Crystal; Space group; Case; measured; Functional; Remark; Result
RbLi₂CaSe₄; I4mm; -; -; DFT (LDA); -; volume 21.9 Å³/atom
YSc₃InN₅; Cm; uniaxial [010] strain of +1.2%; -; DFT-PBE; -; mean electron effective mass 0.39 m_e
ordered W₀.₅Mo₀.₅; Imma; uniaxial [010] strain of +2.4%; -; DFT-PBEsol; -; "longest distance from W to its first shell of neighbours 2.763 Å; mean transverse strain -0.675 %"
KLaSn₂O₆; Cmmm; with the lattice vectors of KLaTi₂O₆; -; PBE0; -; computed smallest direct gap 6.402 eV
GaAl₂As₃; P3m1; -; -; DFT-r2SCAN; -; computed band gap 1.55 eV
fluorite CdF2; Fm-3m; -; smallest direct gap = 8.7 eV; GW (G₀W₀@LDA); -; computed smallest direct gap 6.377 eV
cubic BaTiO₃; -; at p = 4 GPa; BaTiO3 (Pm-3m) at ambient pressure: band gap = 3.41 eV (thermal gap from high-temperature equilibrium conductivity (above 600 C), conductivity minimum vs PO2); HSEsol; -; computed smallest direct gap 3.143 eV
ordered Ba₀.₅Sr₀.₅TaO₃; P4/mmm; uniaxial [100] strain of -1.6%; -; PET-MAD-S 1.6 (machine-learned potential); -; "energy relative to the unstrained cell 4.028 meV/atom; uniaxial stress, positive in tension -6.148 GPa"
Sr₂SnTiO₆; Pmm2; -; -; SevenNet-l3i5 (machine-learned potential); -; volume 13.2 Å³/atom
ilmenite-type ZnGeO₃; -; -; -; DFT-r2SCAN; -; "elastic constant C33 282.3 GPa; elastic constant C44 30.45 GPa"
ordered Si₀.₂₅Ge₀.₇₅O₂; Immm; -; -; DFT-PBEsol; -; volume 9.0 Å³/atom
GaTe; -; nanosheet, uniaxial ΔL/L0 = +2% along the in-plane direction orthogonal to a shortest lattice vector; -; PBEsol+D3; doubtful: it includes the strain energy of another functional's geometry; energy relative to the unstrained cell 3.249 meV/atom
PbSiCSn; P3m1; -; -; r²SCAN+rVV10; doubtful: it includes the strain energy of another functional's geometry; formation energy 0.33 eV/atom
SnGeTi2O8; Pmmm; -0.8% uniaxial strain along [001]; -; DFT-PBEsol; -; "hole mass (harmonic mean over directions) 1.623 m_e; energy relative to the unstrained cell 0.896 meV/atom; uniaxial stress, positive in tension -3.310 GPa"
GeSi5; P3m1; -; -; DFT-PBEsol; -; "elastic constant C33 186.7 GPa; elastic constant C44 54.58 GPa; Poisson's ratio (Hill average) 0.225; Vickers hardness (empirical estimate) 9.122 GPa; longitudinal speed of sound in a polycrystal 7.685 km/s; transverse speed of sound in a polycrystal 4.577 km/s"
NbCrSe₂; P6̄m2; -; -; DFT-PBEsol; not the ground state; net magnetic moment 1.05 μB/atom
rammelsbergite (NiAs₂); Pnnm; under biaxial strain of +2.4% in the (001) plane; -; SCAN; -; density of states within about 0.2 eV of the Fermi level 0.393 states/eV per atom
CeYCo₆B₄; P6/mmm; under biaxial strain of +1.5% in the (0001) plane; -; DFT-r2SCAN; -; volume 10.9 Å³/atom
LaBi₂RuO₆; R3; -; -; DFT (LDA); -; computed band gap 0.00 eV
BaCaPI; Pmm2; -; -; DFT-HSE06; -; computed smallest direct gap 1.762 eV
MgCr₂O₄; I4₁/amd; -; MgCr2O4 (Fd-3m): band gap = 3.1 eV (nanostructure); mBJ; -; computed smallest direct gap 3.476 eV
Ba₂SrTi₃O₉; Pm; under biaxial strain of -1.2% in the (001) plane; -; DFT-r2SCAN; -; "longest distance from Ba to its first shell of neighbours 2.934 Å; strain normal to the (001) plane 1.762 %"
ScNbO₄; P4̄m2; -; ScNbO4 (P2/c): optical gap = 4.8 eV (from a fit with excitons, not a Tauc plot, at room temperature, by diffuse reflectance, on a powder); DFT-HSE06; -; computed band gap 3.24 eV
marcasite-type FeSe₂; -; -; volume = 16.58 Å³/atom (diffraction); DFT-PBE; -; volume 17.3 Å³/atom
CuZnTe₂; Pmc2₁; -; -; AM05; doubtful: it includes the strain energy of another functional's geometry; formation energy -0.15 eV/atom
Sc₂YAlO₆; R3; -; -; SevenNet-l3i5 (machine-learned potential); -; volume 11.6 Å³/atom
ordered YSc₀.₅In₀.₅N₂; R3m; under biaxial strain of +1.2% in the (112̄0) plane; -; DFT-PBEsol; -; "lattice constant a 3.377 Å; lattice constant c 32.62 Å; density 6.146 g/cm³; mean distance to the nearest neighbour 2.341 Å; shortest distance from N to its first shell of neighbours 2.274 Å; longest distance from N to its first shell of neighbours 2.440 Å"
SrTiO₃; Imma; -; SrTiO3 (Pm-3m): electron mass = 1.5 mₑ (a cyclotron mass, at a low temperature, by quantum oscillations, on electron-doped single crystals); DFT (LDA); -; mean electron effective mass 0.53 m_e
InAlZnO₄; R3m; -; -; SevenNet-0 (machine-learned potential); -; volume 11.7 Å³/atom
rhombohedral CsGeBr3; R3m; -; -; MACE-MPA-0 (machine-learned potential); -; bulk modulus 9 GPa
MgCuP; Pnma; +1% biaxial strain in the (100) plane; -; DFT-PBEsol; -; lowest optical phonon at the zone centre (negative if imaginary) 65.74 cm⁻¹
CoNi₃Si₈; Pm3̄m; under biaxial strain of +0.5% in the (001) plane; -; DFT-PBE; -; volume 13.2 Å³/atom